{"formula": "rhombohedral Ca1 Ge2 Mg1 Si2", "sg": "R3m", "case": "uniaxial strain ∥ [1-100]: -4.5%", "xc": "PBE", "mean atomic volume [A^3/atom]": 22}
{"formula": "orthorhombic Ni5 Pt1", "sg": "Cmmm", "case": "spin-restricted", "xc": "PBEsol", "mean atomic volume [A^3/atom]": 11}
{"formula": "rhombohedral Bi2 Pd3 Te2", "sg": "R-3m", "xc": "SevenNet-l3i5 (machine-learned potential)", "mean atomic volume [A^3/atom]": 23}
{"formula": "Zr5TaC4", "sg": "P3m1", "case": "at 3 GPa", "xc": "PET-OMAD-S (machine-learned potential)", "mean atomic volume [A^3/atom]": 15}
{"formula": "Eu2Ni3Ge2", "sg": "Pmma", "xc": "PBE+U", "mean atomic volume [A^3/atom]": 19}
{"formula": "cubic O6 Pb2 Sn1 Ti1", "sg": "Fm-3m", "case": "at 3 gigapascals", "xc": "SevenNet-0+D3(BJ) (machine-learned potential)", "mean atomic volume [A^3/atom]": 13}
{"formula": "AlB2As3", "sg": "P3m1", "xc": "rVV10", "mean atomic volume [A^3/atom]": 18}
{"formula": "defect chalcopyrite ZnIn2Te4", "case": "at 1.5 gigapascals", "xc": "r2SCAN", "mean atomic volume [A^3/atom]": 33}
{"formula": "zinc-blende GaAs", "observed": "volume 22.59 Å³/atom (diffraction)", "xc": "LDA", "mean atomic volume [A^3/atom]": 22}
{"formula": "orthorhombic S5 V2", "sg": "Cmmm", "case": "at 1.5 gigapascals", "xc": "MACE-MPA-0 (machine-learned potential)", "mean atomic volume [A^3/atom]": 21}
{"formula": "triclinic Cu1 Mn1 O2", "sg": "P-1", "case": "uniaxial strain ∥ [001]: -1.5%", "observed": "unstrained Cu1 Mn1 O2 (C2/m): volume 11.38 Å³/atom (diffraction)", "xc": "PBE", "mean atomic volume [A^3/atom]": 12}
{"formula": "HfSnS4", "sg": "I212121", "xc": "r2SCAN", "mean atomic volume [A^3/atom]": 25}
{"formula": "triclinic Ge1 Si4 Sn1", "sg": "P-1", "case": "uniaxial strain ∥ [010]: -1%", "xc": "GFN1-xTB (tight binding)", "mean atomic volume [A^3/atom]": 24}
{"formula": "rhombohedral Al1 In1 P2", "sg": "R3m", "case": "uniaxial strain ∥ [11-20]: +2.4%", "xc": "LDA", "mean atomic volume [A^3/atom]": 23}
{"formula": "cubic K1 Nb1 O3", "sg": "Pm-3m", "case": "+1.5% biaxial strain parallel to (001)", "observed": "unstrained K1 Nb1 O3 (P4mm): volume 12.98 Å³/atom (diffraction)", "xc": "PBEsol", "mean atomic volume [A^3/atom]": 13}
{"formula": "hexagonal close-packed Pd", "observed": "Pd (Fm-3m): volume 14.71 Å³/atom (diffraction)", "xc": "PBEsol", "mean atomic volume [A^3/atom]": 15}
{"formula": "Co2Ni3Si10", "sg": "R-3m", "case": "+1% uniaxial strain along [0001]", "xc": "GFN1-xTB (tight binding)", "mean atomic volume [A^3/atom]": 14}
{"formula": "Ba2SrTi3O9", "sg": "Amm2", "xc": "PBEsol", "mean atomic volume [A^3/atom]": 12}
{"formula": "monoclinic Au1 Cl4 Ga1", "sg": "C2/m", "xc": "PBEsol+D3", "mean atomic volume [A^3/atom]": 21}
{"formula": "monoclinic Ge1 N4 Si1 Zn2", "sg": "Pc", "xc": "PBEsol", "mean atomic volume [A^3/atom]": 11}
{"formula": "KCoF3", "sg": "P4/mmm", "case": "at 3 GPa", "observed": "KCoF3 (Pm-3m) at ambient pressure: volume 13.49 Å³/atom (diffraction)", "xc": "PBEsol", "mean atomic volume [A^3/atom]": 13}
{"formula": "rhombohedral Na2 Nb1 O6 Ta1", "sg": "R3", "case": "uniaxial strain ∥ [0001]: +1.5%", "xc": "SevenNet-l3i5 (machine-learned potential)", "mean atomic volume [A^3/atom]": 12}
{"formula": "ScAg2Mg", "sg": "Fm-3m", "case": "-3.6% biaxial strain in the (110) plane", "xc": "PBEsol", "mean atomic volume [A^3/atom]": 18}
{"formula": "NbMoO5", "sg": "Amm2", "xc": "PET-OMat-S (machine-learned potential)", "mean atomic volume [A^3/atom]": 14}